DFT results

DFT-LDA gives YZrN2 in P4/mmm a mean density of states in a window of roughly ±0.2 eV centred on EF of 0.216 states/eV per atom and a mean magnitude of the group velocity on the Fermi surface of 8.964 10⁵ m/s.

SCAN predicts that ordered Zr0.5Ti0.5Al3 in P4/mmm (remark: doubtful) has a mean density of states in a window of roughly ±0.2 eV centred on EF of 0.529 states/eV per atom.

hybrid DFT (HSE06) predicts that Ca5Ga in P4/mmm has a mean density of states in a window of roughly ±0.2 eV centred on EF of 0.656 states/eV per atom.

HISS gives CdAg5 intermetallic in F-43m a mean density of states in a window of roughly ±0.2 eV centred on EF of 0.303 states/eV per atom.

v2-sregTM predicts that LiAgAl2 intermetallic in P4/mmm has a mean density of states in a window of roughly ±0.2 eV centred on EF of 0.294 states/eV per atom and a mean magnitude of the group velocity on the Fermi surface of 7.405 10⁵ m/s.

DFT (r2SCAN) gives the molybdenum titanium carbide Mo3TiC4 in Cmmm a mean density of states in a window of roughly ±0.2 eV centred on EF of 0.494 states/eV per atom.

hybrid DFT (HSE06) gives MgCeSn intermetallic in I4/mmm (biaxially strained by +3% in the (100) plane, cell otherwise fixed) a mean density of states in a window of roughly ±0.2 eV centred on EF of 0.327 states/eV per atom, a spin polarisation of the electronic states near the Fermi level of 15.43 %, a max. atomic spin moment ms of 1.049 μ_B, a strain-induced change in total energy of 18.10 meV per atom and a mean biaxial stress (tension positive) of 3.268 GPa. In experiments on unstrained MgCeSn (Pnma), the ordered moment is 1.45 μB (for Ce, 2 K, neutron powder diffraction).

AM05 gives SrCaZn intermetallic in P4/nmm a mean density of states in a window of roughly ±0.2 eV centred on EF of 1.177 states/eV per atom.

r2SCAN+SOC gives the hafnium vanadium nitride HfV2N in P4/nmm (lattice fixed to that of HfTa2N) (remark: doubtful) a mean density of states in a window of roughly ±0.2 eV centred on EF of 0.539 states/eV per atom, a max. atomic spin moment ms of 2.040 μ_B and a max. abs. orbital moment on a single atom of 0.037 μ_B.

DFT (r2SCAN) gives the hafnium zirconium vanadium nitride HfZr2VN4 in P3m1 a mean density of states in a window of roughly ±0.2 eV centred on EF of 0.511 states/eV per atom.

WC predicts that Ga2NP in R3m has a mean density of states in a window of roughly ±0.2 eV centred on EF of 0.080 states/eV per atom.

DFT (r2SCAN) predicts that the lutetium zirconium titanium phosphide LuZrTi2P2 in I4mm ((001) plane strained biaxially by +1.5%) has a mean density of states in a window of roughly ±0.2 eV centred on EF of 0.725 states/eV per atom, a strain-induced change in total energy of 6.665 meV per atom and a mean biaxial stress (tension positive) of 3.956 GPa.

HISS predicts that YZnSn2 in P4/nmm has a mean density of states in a window of roughly ±0.2 eV centred on EF of 0.343 states/eV per atom.

rev-vdW-DF2 predicts that Hf3TaP4 in P3m1 has a mean density of states in a window of roughly ±0.2 eV centred on EF of 0.322 states/eV per atom.

HSE12 gives Ir3Mg in Cmmm (on the lattice of Ir3Zn) a mean density of states in a window of roughly ±0.2 eV centred on EF of 0.471 states/eV per atom and a mean magnitude of the group velocity on the Fermi surface of 7.081 10⁵ m/s.

DFT (r2SCAN) predicts that the barium magnesium antimonide BaMgSb in I4/mmm has a mean density of states in a window of roughly ±0.2 eV centred on EF of 0.164 states/eV per atom.